Within GW (G0W0 from r2SCAN), K2Cd2OSe2 [C2/m] (+3% biaxial strain in the (010) plane) is found to have a calculated min. direct gap of 2.410 eV.

MgAl2GeO6 [R3] was studied in r2SCAN+D3(BJ)-ATM, where its electron effective mass m* equals 0.42 m_0.

Within DFT-r2SCAN, monoclinic indium tantalate (InTaO4) [C2/m] is found to have a mean atomic volume of 14 Å³/atom. As measured, InTaO4 (P2/c) has a volume of 11.98 Å³/atom (diffraction).

Within DFT-PBEsol, monoclinic Rb2BiSbO4 [C2] is found to have a mean atomic volume of 21 Å³/atom.

trigonal ordered Sc0.25Ga0.5Al0.25N [P3m1] ((0001) biaxial strain, ε = -4.5%) was studied in DFT-r2SCAN, where its mean atomic volume equals 11 Å³/atom.

Ga3TeSe2 [Cm] (+0.5% biaxial strain in the (001) plane) was studied in PET-OMAD-S+D3(BJ) (machine-learned potential), where its lowest zone-centre optic mode frequency (negative when imaginary) equals 44.93 1/cm.

Within DFT-PBEsol, Li4BrCl3 [Amm2] is found to have an electron effective mass m* of 0.49 m_0.

Within DFT-r2SCAN, tetragonal RuPt [P4/mmm] is found to have a density of electronic states g(E) within roughly 0.4 eV on either side of the Fermi level of 1.291 states/eV per atom and a largest normal-mode wavenumber at the simulation cell's Brillouin-zone center of 215.9 1/cm.

hexagonal NaAgSe [P63/mmc] was studied in DFT-PBEsol, where its mean atomic volume equals 22 Å³/atom.

Within BLYP, orthorhombic CaLaIrZn [Amm2] is found to have a density of electronic states g(E) within roughly 0.2 eV on either side of the Fermi level of 0.716 states/eV per atom and an average band velocity magnitude at EF of 3.498 10⁵ m/s.

zincblende beryllium selenide [F-43m] (at 5 GPa) was studied in DFT-HSE06, where its calculated energy band gap equals 3.4 eV. In the lab, BeSe (adamantine, F-43m) at ambient pressure shows a band gap of 4.3 eV (300 K).

Within PET-MAD-S 1.6 (machine-learned potential), chalcopyrite copper indium diselenide [I-42d] is found to have an average lattice thermal conductivity at 300 K of 6.149 W/m-K, a phonon thermal conductivity κph in the plane normal to c at 300 K of 6.031 W/m-K, a lattice thermal conductivity parallel to c (300 K) of 6.383 W/m-K and a Tr(κL)/3 at 300 K with zero isotopic mass variance of 6.182 W/m-K. Experimentally, it has a thermal conductivity of 0.086 W/(cm K), or 8.6 W/(m K) (chalcopyrite), a thermal conductivity of 3.7 W/(m K) (298 K) and a thermal conductivity of 0.086 W/(cm K) (273 K).

Within PET-OMat-S+D3(BJ) (machine-learned potential), rhombohedral ordered In0.2Ga0.8P0.2As0.8 [R3m] (remark: without LO-TO splitting) is found to have a top zone-centre optical mode of 354 1/cm.

Within DFT-PBEsol, tetragonal K3O4Br [I4/mmm] is found to have a density of electronic states g(E) within roughly 0.2 eV on either side of the Fermi level of 1.542 states/eV per atom.

rhombohedral BaSrAgGe [R3m] was studied in DFT-PBEsol (remark: without LO-TO splitting), where its top zone-centre optical mode equals 172 1/cm.

Within DFT-PBEsol, Al4NPAs2 [Pm] is found to have a Voigt–Reuss–Hill shear modulus of 45.11 GPa, a VRH Young's modulus of 116.0 GPa, a νH of 0.286, a hardness (Vickers, empirical estimate) of 6.811 GPa, a longitudinal acoustic velocity (polycrystalline average) of 6.647 km/s and a shear sound speed (polycrystalline) of 3.640 km/s.